1. AlGaTi2 (Pmmm), (110) slab, 11.6 Å film: RPBE workfunction 4.15 eV
2. BrIK2 (P4/mmm), (110) slab, 11.9 Å film: PBE+rVV10L (remark: doubtful: it includes the strain energy of another functional's geometry) γ_surf 0.20 J m⁻²
3. TiS2 (P-3m1), sheet, 1 layer: optB86b-vdW (remark: doubtful: the average over energy may be far from the value at the Fermi level itself, and can even change the other way) electronic DOS in a window of about ±0.2 eV centered on the Fermi energy 0.157 states/eV per atom
4. HfN3Zr2 (P-3m1), (10-10) slab, 11.2 Å film: vdW-DF2 theoretical bandgap energy 0.00 eV
5. MoS4W (P-3m1), substitutional P impurity at the S site (site 3 of 4), 1 in 32: r2SCAN+D3(BJ) theoretical width of the largest electronic gap close to E_F 0.338 eV, theoretical energy of the lowest unoccupied state relative to the highest occupied state 0.000 eV [experimental value: undoped MoS4W (alloy, P63/mmc): band gap = 1.4 eV (photoluminescence at ambient conditions)]
6. Na2BrF (P4/mmm), (110) surface, 8.4 Å film: rSCAN (remark: doubtful: it includes the strain energy of another functional's geometry) γ_surf -0.01 J m⁻²
7. potassium molybdate (C2/m): r2SCAN average distance between Mo and its 4 nearest neighbours 1.774 Å
8. Pb4S3Te (Pm-3m): SevenNet-l3i5 (machine-learned potential) volume per atom 29.2 Å³/atom
9. Ga2BSbAs2 (P3m1), (11-20) surface, 3.9 Å film: r2SCAN+D3(BJ)-ATM ionisation energy 5.33 eV
10. FeB-type titanium monosilicide, (100) slab, 9.7 Å film: optB86b-vdW (remark: doubtful: it includes the strain energy of another functional's geometry) γ_surf 2.67 J m⁻²
11. tantalum pentoxide (Cmmm), (010) slab, 13.0 Å film: vdW-DF electron affinity (EA) 4.61 eV [experimental value: Ta2O5 (phase not stated): electron affinity = 3.3 eV]
12. Mo2P4TaW (Pmm2), substitutional B impurity at the P site (next to 2 Mo and 4 Ta), 6.25% B: r2SCAN a 3.198 Å, b 3.245 Å, c-axis lattice parameter 11.25 Å, average nearest-neighbor distance at the 6-coordinate dopant site 2.393 Å, relative variation of the volume per atom -1.336 %
13. indium monosulfide (P63/mmc), nanosheet, 4 layers: LDA ionisation energy 6.05 eV
14. HfS4Zr (P2/m), nanosheet, 2 layers: PBE+D3(BJ) cleavage energy E_cl 0.42 J m⁻²
15. AlAsInSb (R3m): r2SCAN theoretical bandgap energy 0.25 eV
16. Al2CuTi (P4/mmm): PET-MAD-S 1.6 (machine-learned potential) bulk modulus K 118 GPa